First-principles data

* ordered Sc₀.₅Al₀.₅N [P4/mmm]: DFT-r2SCAN length of lattice vector a 3.049 angstrom, c-axis length 4.324 angstrom, density 4.127 g/cm3, mean nearest-neighbour distance 2.156 angstrom, shortest Al nearest-neighbour distance 2.156 angstrom, distance from Al to its farthest first-shell neighbor 2.162 angstrom
* Sc₃In₃AlN₇ [R3m]: DFT-r2SCAN wavenumber of the lowest-lying optical phonon at the Brillouin zone centre (negative if imaginary) 69.24 1/cm, direction-averaged lattice contribution to the thermal conductivity at 300 K 6.187 W/(m·K), lattice contribution to the thermal conductivity normal to the c axis at 300 K 6.478 W/(m·K), average lattice thermal conductivity of the isotopically pure crystal at 300 K 6.191 W/(m·K)
* Mg₂Zn₂SeTe₃ [P-4m2], +0.75% shear strain between [100] and [001]: DFT-HSE06 mean nearest-neighbour distance 2.655 angstrom, shortest Te nearest-neighbour distance 2.656 angstrom, distance from Te to its farthest first-shell neighbor 2.772 angstrom
* LiZn2InO4 [I-42m]: DFT-PBEsol hole effective mass mh* harmonically averaged over directions 0.615 m_e, Hill shear modulus 31.79 GPa, E_Hill 86.49 GPa, elastic constant C11 116.5 GPa, elastic constant C12 94.26 GPa
* Ba₂Sr₂InGa₃Al₄ [I4mm]: DFT-PBEsol wavenumber of the lowest-lying optical phonon at the Brillouin zone centre (negative if imaginary) 64.23 1/cm
* CuAlSe₂ [P6₃/mmc]: TASK calculated bandgap 2.07 eV; vs measured: CuAlSe2 (I-42d): band gap 2.67 eV (295 K)
* CsKZnSiTe₄ [I222]: DFT (LDA) polycrystalline longitudinal sound velocity 2.804 km s⁻¹, isotropic aggregate VS 1.525 km s⁻¹, Debye temperature derived from elastic moduli 159.5 K
* Na₄H₂O₂BrCl [Pm], -3% uniaxial strain along [010]: DFT-HSE06 atomic volume 16.1 Å³/atom
* Ba2ScBiO6 [Fm-3m]: rMS-RPBEl calculated bandgap 1.87 eV
* BiAsTa₂O₈ [P-1]: DFT-r2SCAN hole effective mass mh* harmonically averaged over directions 1.434 m_e, frequency of the highest optical mode at Γ in the computed cell 925.4 1/cm
* Ca₆Mg₂N [Fm-3m]: DFT (LDA) atomic volume 28.3 Å³/atom
* Se4O9 [R-3], -3% biaxial strain in the (0001) plane: HSE06+D3(BJ) calculated bandgap 3.40 eV
* BaPdNiAl [R3m]: DFT-HSE06 DOS near EF (about ±0.2 eV) 0.381 states/eV per atom, mean Fermi velocity ⟨vF⟩ 5.370 10⁵ m/s
* ordered In₀.₂₅Al₀.₇₅Sb [P3m1], +3% biaxial strain in the (11-20) plane: DFT (LDA) (remark: without LO-TO splitting) highest-frequency Γ mode without LO–TO splitting 310 1/cm
* arsenopyrite-type IrN₂, +1.5% uniaxial strain along [100]: PET-OMat-S (machine-learned potential) (remark: without LO-TO splitting) highest-frequency Γ mode without LO–TO splitting 834 1/cm
* omega-Ti, -0.75% uniaxial strain along [0001]: DFT-r2SCAN (remark: without LO-TO splitting) highest-frequency Γ mode without LO–TO splitting 237 1/cm